First-principles data

Q: What does r2SCAN meta-GGA give for Au₅Ag (space group P6̄2m, No. 189)?
A: The volume is 17.8 Å³/atom.

Q: What does r2SCAN+D3(BJ) give for VReSe₄ (space group Cm, No. 8) (at 4 GPa)?
A: The volume is 18.7 Å³/atom.

Q: What does SevenNet-l3i5+D3(BJ) (machine-learned potential) give for AlSiO₃ (space group P3̄1m, No. 162) (ε_[11̄00] = +1%, uniaxial)?
A: The volume is 11.1 Å³/atom.

Task: estimate the r2SCAN meta-GGA result for Pt₂Ni₃TiAl₆ (space group Amm2, No. 38).
Answer: volume 13.4 Å³/atom

Task: estimate the rMS-RPBEl result for Sn₃Bi (space group I4̄2d, No. 122).
Answer: volume 29.0 Å³/atom

Task: estimate the r2SCAN meta-GGA result for MgPd₄Zn₄ (space group I4/mmm, No. 139).
Answer: volume 14.5 Å³/atom

Task: estimate the DFT (PBEsol) result for Sc₅SnTe₄ (space group I4/m, No. 87).
Answer: volume 24.6 Å³/atom

Task: estimate the DFT (PBEsol) result for MgYCu2 (space group Fm-3m).
Answer: volume 17.6 Å³/atom

Q: What does MACE-MPA-0 (machine-learned potential) give for SrBi₂O₆ (space group P3̄1m, No. 162) (at 7.5 GPa)?
A: The volume is 15.2 Å³/atom.
Measurements on SrBi2O6 (P-31m) at ambient pressure find a volume of 15.77 Å³/atom (diffraction).

Task: estimate the SevenNet-0 (machine-learned potential) result for PdV₂AsTe (space group P2₁/m, No. 11).
Answer: volume 18.6 Å³/atom

Task: estimate the r2SCAN meta-GGA result for monoclinic AgCNS (ε_[100] = -3%, uniaxial).
Answer: volume 17.7 Å³/atom
As measured, unstrained AgCNS (C2/c) has a volume of 17.71 Å³/atom (diffraction).

Q: What does MACE-MPA-0 (machine-learned potential) give for In₂AsP (space group P4/mmm, No. 123)?
A: The volume is 22.2 Å³/atom.

Q: What does WC give for L12 Pt3Sn (space group Pm-3m)?
A: The volume is 16.3 Å³/atom.
Measurements on it find a volume of 16.00 Å³/atom (diffraction).

Q: What does SevenNet-0 (machine-learned potential) give for ScIrNiGe₂ (space group I4̄m2, No. 119)?
A: The volume is 16.3 Å³/atom.

Q: What does r2SCAN meta-GGA give for Co₃NiGe₄ (space group Pm, No. 6)?
A: The volume is 13.0 Å³/atom.

Task: estimate the DFT (PBEsol) result for Mg2Au2AsSb (space group P3m1).
Answer: volume 20.7 Å³/atom